Simulation summary

compound & space group & method & V/N [Å3/atom] & experiment \\
\hline
NaBi & P4/mmm & r2SCAN & 28 & - \\
RuRb$_4$O$_5$ & #5 & HSE06 & 21 & - \\
Al$_2$Ru & #70 & r2SCAN & 14 & - \\
MnGaAl & P4/nmm & r2SCAN & 15 & - \\
NbFeBr$_6$ & #162 & PBE+U & 37 & - \\
NbNaO$_3$ & #122 & r2SCAN & 14 & NbNaO3 (Pbcm): volume = 11.88 Å³/atom (diffraction) \\
Ti$_5$Mn$_3$O$_{12}$ & #1 & r2SCAN+U & 11 & - \\
HfLa$_2$Se$_5$ & #62 & r2SCAN+rVV10 & 25 & - \\